Computed values

Formula & Space group & System & Method & Remark & Result & experimental value \\
\hline
NbTi$_{3}$O$_{8}$ & P2/m & neutral O monovacancy (site 2 of 4), 24-atom cell, from the pure elements & DFT-PBEsol & - & ΔE$_{f}$ 5.35 eV & - \\
PtPdSe$_{2}$S$_{2}$ & P2$_{1}$ & neutral Se monovacancy (site 1 of 2), 24-atom cell & DFT-PBE & - & calculated HOMO-LUMO gap 0.079 eV & - \\
ordered SnTe$_{0.5}$Se$_{0.5}$ & - & two-dimensional (2D) nanosheet & HSE06@PBE & - & calculated E$_{gap}$ 0.63 eV & - \\
K$_{2}$AgTaS$_{4}$(010) & Fddd & 10.1 Å film & DFT-PBE & - & calculated E$_{g}$ (direct) 1.745 eV & - \\
WNi(110) & P4/mmm & 11.3 Å film & DFT-PBEsol & doubtful & near-Fermi-level density of states (DOS, window half-width ≈ 0.2 eV) 0.921 states/eV per atom & - \\
ordered WSe$_{1.5}$Te$_{0.5}$ & P3m1 & neutral W monovacancy (next to 6 Se), 24-atom cell & PBE+D3(BJ) & doubtful: the moment doesn't fit the electron count, so bands are partly filled on this k-mesh & cell spin magnetic moment 1.705 Bohr magnetons; highest spin moment of any atom 0.230 Bohr magnetons & - \\
Rh(110) & Fm-3m & 5.3 Å film & DFT-PBE & - & E$_{vac}$ − E$_{F}$ 4.43 eV & work function = 4.8 eV ((110) face) \\
ordered Mg$_{0.5}$Zn$_{0.5}$O(11-20) & P3m1 & 8.2 Å film & DFT-PBE & - & ionization energy 5.71 eV & - \\
Ta$_{2}$Se$_{5}$ & C2/m & - & PBE+D3(BJ) & - & volume 21.5 A^3/atom & - \\
ordered Sn$_{0.5}$Ge$_{0.5}$S & Pmc2$_{1}$ & two-dimensional (2D) nanosheet, 3 layers & rev-vdW-DF2 & - & calculated E$_{gap}$ 0.71 eV & - \\
L12 NbZn$_{3}$(111) & - & 9.1 Å film & DFT-PBE & - & E$_{vac}$ − E$_{F}$ 4.18 eV & - \\
PdNi & - & (110) film, about 9 Å thick ({100} on the underlying cubic axes) & DFT-PBEsol & - & net magnetic moment μ 0.56 μ_B/atom & - \\
In$_{3}$Ga$_{3}$As$_{5}$Sb & P3m1 & neutral As monovacancy (site 2 of 5), 48-atom cell & DFT (LDA) & doubtful: the moment doesn't fit the electron count, so bands are partly filled on this k-mesh & cell spin magnetic moment 0.555 Bohr magnetons; highest spin moment of any atom 0.054 Bohr magnetons & - \\
ordered Zr$_{0.5}$Ti$_{0.5}$Ge(11-20) & R-3m & 7.6 Å film & revPBE & - & E$_{vac}$ − E$_{F}$ 4.02 eV & - \\
CGeSi6 & P3m1 & (11-20) surface, 3.7 Å film & DFT-PBE & - & ionization energy 5.14 eV & - \\
InGaNAs & R3m & neutral Ga monovacancy, 28-atom cell, from the pure elements & DFT (r2SCAN) & doubtful: it includes the strain energy of another functional's geometry & ΔE$_{f}$ 3.00 eV & - \\
GaS & R3m & - & HSE06@PBE & - & calculated E$_{gap}$ 2.22 eV & GaS (3-layer polytype, R3m): band gap = 2.53 eV (nanostructure, optical) \\
3R-LaCuO$_{2}$ & - & - & DFT-PBE & - & E$_{f}$ -2.31 eV per atom & - \\
MoGaSi & P3212 & (0001) surface, 13.2 Å film & RPBE & doubtful: it includes the strain energy of another functional's geometry & γ$_{surf}$ 1.78 J m-2 & - \\
Nb2Mo3 & C2/m & (100) surface, 19.6 Å film & DFT-PBE & - & E$_{vac}$ − E$_{F}$ 3.99 eV & - \\
MgCdZnO$_{3}$ & P3m1 & neutral Cd monovacancy, 24-atom cell & RPBE & - & cell spin magnetic moment 2 Bohr magnetons; highest spin moment of any atom 0.246 Bohr magnetons & - \\
HfTiZr$_{2}$Si$_{4}$O$_{16}$ & C2 & - & PBE+U & doubtful: it includes the strain energy of another functional's geometry & mixing energy relative to HfZrSi$_{2}$O$_{8}$ and TiZrSi$_{2}$O$_{8}$ in the I-4 structure 1.261 meV per atom & - \\
ordered Sb$_{2}$S$_{1.5}$Se$_{1.5}$ & P2/m & two-dimensional (2D) nanosheet, 2 layers & DFT (LDA) & - & ionization energy 5.37 eV & - \\
Tl4In4I3ClBr4 & I4mm & - & DFT (LDA) & - & E$_{f}$ -0.87 eV per atom & - \\